Calculated properties

γ-TiAl [P4/mmm], at 15 GPa; vdW-DF-cx; volume per atom 14 Å³/atom
diamond cubic Sn, -0.8% uniaxial strain along [110]; PET-OMAD-S (machine-learned potential); volume per atom 35 Å³/atom; vs measured: unstrained Sn (Fd-3m): volume = 34.19 Å³/atom (diffraction)
B2NAs [P-4m2]; GGA-PBEsol; volume per atom 9 Å³/atom
Zn2STe [P3m1]; DFT-LDA; volume per atom 23 Å³/atom
hexagonal TiMoN$_2$ [P-6m2]; GGA-PBEsol; volume per atom 10 Å³/atom
hexagonal KNbS$_2$ [P6$_3$/mmc]; PET-OMAD-S (machine-learned potential); volume per atom 20 Å³/atom; vs measured: volume = 19.65 Å³/atom (diffraction)
nitratine (NaNO$_3$) [R-3c]; MACE-MPA-0 (machine-learned potential); volume per atom 13 Å³/atom; vs measured: volume = 12.48 Å³/atom (293 K, diffraction)
NaCl-type AgCl, at 6 GPa; r²SCAN; volume per atom 19 Å³/atom; vs measured: AgCl (Fm-3m) at ambient pressure: volume = 21.33 Å³/atom (diffraction)
antiperovskite Ti$_3$InC; DFT-LDA; volume per atom 14 Å³/atom
cubic Cu$_2$O [Pn-3m]; PET-OMAD-S+D3(BJ) (machine-learned potential); volume per atom 12 Å³/atom; vs measured: volume = 12.96 Å³/atom (diffraction)
delafossite PtCoO$_2$; PET-OMat-S (machine-learned potential); volume per atom 10 Å³/atom
cubic VFeP [F-43m]; GGA-PBEsol; volume per atom 12 Å³/atom
hexagonal Be [P6$_3$/mmc], at 1.5 GPa; PET-OMAD-S (machine-learned potential); volume per atom 8 Å³/atom; vs measured: Be (P63/mmc) at ambient pressure: volume = 8.11 Å³/atom (diffraction)
cubic YRh$_3$Al [Pm-3m]; MS2; volume per atom 18 Å³/atom
rock-salt RbCl; revPBE+D3(BJ); volume per atom 37 Å³/atom; vs measured: volume = 35.63 Å³/atom (diffraction)
B2 TiRu [Pm-3m]; MACE-MPA-0 (machine-learned potential); volume per atom 15 Å³/atom; vs measured: volume = 14.47 Å³/atom (diffraction)
MgO; PET-OMAD-S (machine-learned potential); volume per atom 9 Å³/atom; vs measured: volume = 9.35 Å³/atom (300 K, diffraction)
tetragonal NbAlC [P4/nmm]; PET-MAD-S 1.6 (machine-learned potential); volume per atom 13 Å³/atom
InP; GGA-PBEsol; volume per atom 25 Å³/atom; vs measured: volume = 25.41 Å³/atom (diffraction)
trigonal CaGaSnH [P3m1]; PET-OMAD-S (machine-learned potential); volume per atom 19 Å³/atom; vs measured: volume = 20.68 Å³/atom (diffraction)
LiF [Fm-3m], +1% biaxial strain in the (111) plane; PBEsol+D3(BJ); volume per atom 8 Å³/atom; vs measured: unstrained LiF (Fm-3m): volume = 8.17 Å³/atom (diffraction)
matlockite-type CaFCl, at 4 GPa; r²SCAN; volume per atom 16 Å³/atom; vs measured: CaFCl (P4/nmm) at ambient pressure: volume = 17.23 Å³/atom (diffraction)
cubic ScN, at 2 GPa; r²SCAN+rVV10; volume per atom 11 Å³/atom; vs measured: ScN (Fm-3m) at ambient pressure: volume = 10.94 Å³/atom (diffraction)
Cu4I3Cl [P-43m]; GGA-PBEsol; volume per atom 24 Å³/atom